B6C3SeS2, sheet by SCAN (remark: doubtful) => ionization energy 4.9 eV
RbO₃Br (11-20) (R3m, No. 160), 9.2 Å film by r²SCAN => ionization energy 6.9 eV
rutile MgF₂ (001) (P4₂/mnm, No. 136), 7.6 Å film by PBEsol => ionization energy 7.8 eV
A-type Y₂O₃ (11-20) (P-3m1, No. 164), 5.5 Å film by r²SCAN+D3(BJ)-ATM => ionization energy 4.0 eV
ordered SnS₀.₅Se₀.₅ (Amm2, No. 38), 2D form, 4 layers by HSE06@PBE (remark: doubtful) => ionization energy 4.2 eV
Zr2N2ClBr (R3m), sheet, 3 layers by LDA (remark: doubtful) => ionization energy 6.8 eV
Si2N2O, (110) film, about 14 Å thick, with P for the outermost N by LDA => ionization energy 6.0 eV
AgCuBr₂ (11-20) (R3m, No. 160), 8.4 Å film by HSEsol => ionization energy 6.4 eV
beta-Y2Si2O7 (C2/m), (110) surface, 10.8 Å film by PBE => ionization energy 6.3 eV
ordered Sn₀.₅Ge₀.₅Se₀.₂₅S₀.₇₅, 2D form by PBEsol (remark: doubtful) => ionization energy 4.8 eV
ordered Mg₀.₅Zn₀.₅O (11-20) (P3m1, No. 156), 6.5 Å film by PBE => ionization energy 5.4 eV
MoSeTe (P-3m1, No. 164), 2D form, 1 layer by PBE+SOC (remark: doubtful) => ionization energy 4.6 eV
Cs₂SnI₆ (111) (Fm-3m, No. 225), 20.0 Å film by PBEsol => ionization energy 5.6 eV; vs measured: Cs2SnI6 (Fm-3m): ionisation energy = 5.94 eV (powder, 300 K, UPS)
K₂PtSi₂ (11-20) (P-3m1, No. 164), 8.6 Å film by SCAN => ionization energy 3.7 eV
B1 CaTe (110), 6.7 Å film by revPBE => ionization energy 3.8 eV
ordered Cd₀.₈Hg₀.₂Te (100) (Imm2, No. 44), 9.4 Å film by PBE => ionization energy 5.2 eV